[r2SCAN] ordered In0.5Ga0.5As0.5Sb0.5 in Pmn2_1, No. 31: volume = 29 Å^3/atom
[r2SCAN+D3(BJ)-ATM+SOC] LaHf2Zn3In6 in C2/m: density of electronic states g(E) within roughly 0.4 eV on either side of the Fermi level = 0.323 states/eV per atom
[HSE06] strontium disulfide in Immm, No. 71: formation energy = -1.5 eV atom⁻¹
[r2SCAN] delafossite LaCuO2 in R-3m: volume = 18 Å^3/atom; vs observed: volume 18.10 Å³/atom (diffraction)
[r2SCAN] eta-Sn4Au in Ccce, No. 68, (010) biaxial strain, ε = +1.6% (remark: without LO-TO splitting): highest-frequency Γ mode without LO–TO splitting = 132 cm^-1
[vdW-DF3-opt1] wurtzite zinc telluride, (10-10) biaxial strain, ε = -2.4%: E_strained − E_unstrained = 10.93 meV atom⁻¹, mean in-plane normal stress in the tension-positive convention = -2.350 GPa
[r2SCAN] GaInZnSe4 in I-4, No. 82 (remark: without LO-TO splitting): highest-frequency Γ mode without LO–TO splitting = 258 cm^-1
[MACE-MPA-0+D3(BJ) (machine-learned potential)] AgAlSnTe3S in P1: shear sound speed (polycrystalline) = 1.550 km/s, ΘD (elastic) = 166.2 K